[DFT-PBEsol] ScAl3O6 in P-3m1, (10-10) facet, 8.2 Å thick layer: calculated direct band gap = 3.107 eV
[PBE0@PBE] MgZnSe2 in P63mc: calculated direct band gap = 3.239 eV
[HSE06@PBE] chalcopyrite InGaP2 in I-42d, (110) surface, 4.0 Å film: calculated direct band gap = 2.735 eV [experiment: bulk InGaP2 (alloy, F-43m): band gap 1.9 eV (295 K)]
[DFT-PBE] InCl in Cmcm, (001) surface, 11.3 Å film: calculated direct band gap = 2.174 eV
[r2SCAN+SOC] MgTe, (001) slab, roughly 12 Å in thickness, outermost Te sites occupied by S: calculated direct band gap = 1.499 eV
[HSE03] YScN2 in P4/mmm, (110) surface, 7.1 Å film: calculated direct band gap = 0.948 eV
[HSE06@PBE] As2S3 in P21/c: calculated direct band gap = 2.574 eV [experiment: As2S3 (phase not stated): smallest direct gap 2.8 eV (single crystal, absorption)]
[HSE06@PBE] Sn2SSe in Amm2, sheet, 1 layer (remark: doubtful): calculated direct band gap = 1.584 eV
[DFT-PBE] Zn5SeTe4 in R3m: calculated direct band gap = 0.917 eV
[HSE06@PBE] Al2PAs in R3m, (11-20) surface, 11.8 Å film: calculated direct band gap = 2.209 eV
[HSE06@PBE] GaAlAsSb in P3m1: calculated direct band gap = 0.874 eV
[DFT-PBEsol] 3R-WS2, freestanding sheet, 2-layer slab: calculated direct band gap = 1.898 eV [experiment: bulk WS2 (3R, R3m): smallest direct gap 2.06 eV (77 K, A exciton transition energy, exciton binding not added)]
[HSE06@PBE] Cs2InAlBr4Cl2 in I4/mmm, (100) facet, 11.9 Å thick layer (remark: doubtful: the cell's symmetry or starting geometry may have kept it from a lower structure): calculated direct band gap = 2.254 eV
[HSE06@PBE] Cs6InAs3 in P21/m, (010) facet, 12.9 Å thick layer: calculated direct band gap = 0.752 eV
[DFT-PBE] Pb2SeTe in R-3m, (11-20) surface, 8.8 Å film: calculated direct band gap = 0.915 eV [experiment: bulk PbSe0.5Te0.5 (alloy, Fm-3m): band gap 0.3 eV (300 K, optical gap)]
[PBE0@PBE] zinc-blende GaP in F-43m, (110) facet, 9.7 Å thick layer: calculated direct band gap = 3.082 eV [experiment: bulk GaP (F-43m): smallest direct gap 2.9 eV (300 K)]
[DFT-PBE] Bi4AsTe4I in C2/m: calculated direct band gap = 0.150 eV
[HSE06@PBE] cristobalite-like GeSe2 in I-42d, (110) surface, 14.3 Å film: calculated direct band gap = 2.316 eV [experiment: bulk GeSe2 (P21/c): band gap 2.5 eV (crystalline)]
[HSE06@PBE] phenacite-type Ge3N4, (0001) facet, 7.8 Å thick layer: calculated direct band gap = 1.767 eV
[DFT-PBE] α-PbO2-type SnO2 in Pbcn, (100) surface, 9.5 Å film: calculated direct band gap = 1.248 eV [experiment: SnO2 (Pbcn): band gap 3.79 eV (film, (100) face, optical transmittance)]
[DFT-PBEsol] Sc3InN4 in C2/m, (010) surface, 8.0 Å film: calculated direct band gap = 0.431 eV
[RPBE+D3] GaSb, (110) slab, roughly 9 Å in thickness, outermost Sb sites occupied by As: calculated direct band gap = 0.708 eV
[optB86b-vdW] alpha-SnO in P4/nmm, sheet, 3 layers: calculated direct band gap = 1.894 eV [experiment: bulk SnO (P4/nmm): smallest direct gap 2.27 eV]
[DFT-PBEsol] Sc3Al2N5 in Immm: calculated direct band gap = 0.997 eV